First-principles data

Task: estimate the PET-OMat-S (machine-learned potential) result for CsGeClI2 (space group Pmmm).
Answer: G_Hill 8.73 GPa, E_VRH 22.47 GPa, νH 0.287, polycrystalline longitudinal elastic wave velocity vl 2.643 km s⁻¹, vt (polycrystal) 1.444 km s⁻¹ and ΘD (elastic) 141.1 K

Task: estimate the PET-OMat-S (machine-learned potential) result for HfCrN₂ (space group P3m1).
Answer: G_Hill 47.58 GPa, E_VRH 127.3 GPa, c11 219.5 GPa, c12 92.97 GPa, c13 107.0 GPa and c33 145.6 GPa

Task: estimate the GGA-PBE result for wurtzite BeS.
Answer: G_Hill 64.62 GPa, E_VRH 157.4 GPa, c11 185.6 GPa, c12 53.80 GPa and c13 36.47 GPa

Q: What does PET-OMat-S (machine-learned potential) give for WNbAl₆ (space group C2/m)?
A: The G_Hill is 87.15 GPa and the E_VRH is 214.7 GPa.

Q: What does GFN1-xTB (tight binding) give for Ag?
A: The G_Hill is 23.56 GPa, the E_VRH is 66.06 GPa, the c11 is 132.1 GPa, the c12 is 102.4 GPa, the c44 is 32.14 GPa and the νH is 0.402.
As measured, it has a shear modulus of 28 GPa (fcc), a Young's modulus of 82.7 GPa (fcc), a C11 of 124 GPa (single crystal, 300 K), a C12 of 93 GPa (single crystal, 300 K), a C44 of 46.1 GPa (single crystal) and a Poisson's ratio of 0.37 (fcc).

Task: estimate the MACE-MPA-0 (machine-learned potential) result for AlRuO3 (space group Pm-3m) (remark: not the ground state).
Answer: G_Hill 82.67 GPa, E_VRH 215.8 GPa, c11 310.3 GPa, c12 121.9 GPa, c44 75.78 GPa and νH 0.305

Task: estimate the GGA-PBEsol result for wurtzite GaAs.
Answer: G_Hill 41.04 GPa, E_VRH 103.1 GPa, E − EZB 11.19 meV per atom, νH 0.257 and estimated Vickers hardness (empirical correlation) 6.197 GPa
In experiments on GaAs (F-43m), the Young's modulus is 116 GPa, the Poisson's ratio is 0.24 and the microindentation hardness is 721 kgf/mm², or 7.07 GPa. In experiments on GaAs (zincblende, F-43m), the shear modulus is 48.8 GPa (isotropic polycrystal average).

Q: What does GFN1-xTB (tight binding) give for ordered ZrS₁.₅Se₀.₅ (space group P3m1) (remark: doubtful: it relaxed to a cell whose proportions differ from the given one's by over 8%)?
A: The G_Hill is 17.49 GPa, the E_VRH is 47.16 GPa, the c11 is 109.7 GPa, the c12 is 51.14 GPa and the c13 is 23.30 GPa.

Task: estimate the PET-OMat-S+D3(BJ) (machine-learned potential) result for vacancy-ordered double perovskite Rb2SnBr6 (space group Fm-3m).
Answer: G_Hill 6.72 GPa, E_VRH 17.50 GPa, c11 20.45 GPa, c12 11.91 GPa, c44 9.10 GPa and νH 0.302
Experimentally, Rb2SnBr6 (Fm-3m) has a C11 of 19 GPa (Brillouin scattering / ultrasonics), a C12 of 10.4 GPa (Brillouin scattering / ultrasonics) and a C44 of 8.4 GPa (Brillouin scattering / ultrasonics).

Task: estimate the PET-OMat-S (machine-learned potential) result for Pd.
Answer: G_Hill 36.21 GPa, E_VRH 101.0 GPa, c11 178.4 GPa, c12 149.6 GPa, c44 65.79 GPa and νH 0.394
As measured, it has a shear modulus of 44 GPa (ultrasonic pulse-echo overlap), a Young's modulus of 112 GPa (in tension), a C11 of 227.1 GPa (fcc, 298 K), a C12 of 176 GPa (cubic, single crystal, 298 K, adiabatic), a C44 of 71.37 GPa (single crystal, 293 K, ultrasonic) and a Poisson's ratio of 0.39 (polycrystal, 295 K).

Task: estimate the MACE-MPA-0 (machine-learned potential) result for Hf3Si3N8 (space group P-6).
Answer: G_Hill 18.59 GPa, E_VRH 53.41 GPa, c11 166.3 GPa, c12 156.0 GPa, c13 91.55 GPa and c33 251.4 GPa

Task: estimate the PET-OMAD-S+D3(BJ) (machine-learned potential) result for Al4P3As (space group Amm2).
Answer: G_Hill 40.20 GPa, E_VRH 103.9 GPa, νH 0.292, estimated Vickers hardness (empirical correlation) 6.070 GPa, polycrystalline longitudinal elastic wave velocity vl 6.998 km s⁻¹ and vt (polycrystal) 3.794 km s⁻¹